In the lab, unstrained ZnSnO3 (R-3) shows an optical gap of 3.7 eV (at an unstated temperature, by optical absorption). Within DFT-HSE06, ilmenite-type ZnSnO3 [R-3] (uniaxially strained by -3% along [0001], zero transverse strain) is found to have a calculated band gap of 3.5 eV.